Simulation summary

Compound  Symmetry  Theory  Result  measured
rhombohedral Li2 O6 Se1 Zr1  R3  DFT-PBEsol  electron band mass 0.86 m₀  -
tetragonal Ca1 Cu2 Si2  I4/mmm  LAK  average volume per atom 16 A^3/atom  volume = 16.32 Å³/atom (diffraction)
CoPd3Si4  P4mm  SevenNet-l3i5 (machine-learned potential)  formation energy per atom -0.4 eV atom⁻¹  -
orthorhombic Te8 Ti3 W1  Imm2  rev-vdW-DF2  calculated energy gap 0.0 eV  -